| Formula | Space group | System | Theory | Computed band gap [eV] | observed |
|---|---|---|---|---|---|
| Li<sub>4</sub>Zn<sub>2</sub>SiGeS<sub>8</sub> | C2 | - | HSE06 | 4.05 | - |
| La2PdAgGe2 | P-6m2 | (11-20) surface, 6.6 Å film | HISS | 0.00 | - |
| K<sub>2</sub>PbSnGeSe<sub>4</sub> | Cm | - | r2SCAN+D3(BJ) | 1.01 | - |
| In<sub>2</sub>Al<sub>2</sub>NAs<sub>3</sub> | Pmm2 | - | vdW-DF | 0.00 | - |
| NaLiV<sub>2</sub>S<sub>4</sub> | P-3m1 | - | evGW@r2SCAN | 0.87 | - |
| Ag<sub>7</sub>In<sub>6</sub> | R-3m | - | HSE06 | 0.00 | - |
| MoPd<sub>5</sub> | Cmmm | - | HSE06 | 0.00 | - |
| Ti3Nb3Pt2 | R32 | - | LDA | 0.00 | - |
| Ti<sub>5</sub>WCo<sub>4</sub> | P4/mmm | (101) facet, film 11.8 angstroms in thickness | HISS | 0.00 | - |
| Zr2Sn | I4/mcm | - | HISS | 0.00 | - |
| 1T-hafnium(IV) selenide | P-3m1 | sheet, 1 ML | PBE0@PBE | 2.12 | bulk HfSe2 (P-3m1): band gap 1.0 eV (295 K, scanning tunnelling spectroscopy) |
| magnesium monosulfide | P6<sub>3</sub>mc | (10-10) facet, film 6.9 angstroms in thickness | HSE06@PBE | 3.83 | - |
| InSbSSe2 | P3m1 | sheet, 3 layers | r2SCAN+D3(BJ) | 0.00 | - |
| MgHfNi<sub>2</sub>Bi<sub>2</sub> | I-42d | (110) facet, film 6.5 angstroms in thickness | PBEsol | 0.00 | - |
| ZnMoN<sub>2</sub> | P6<sub>3</sub>/mmc | - | LDA | 0.23 | - |
| gallium orthotantalate | Pbcn | (010) facet, film 17.4 angstroms in thickness | r2SCAN+D3(BJ) | 3.56 | bulk GaTaO4 (P2/c): band gap 4.61 eV (powder, diffuse reflectance) |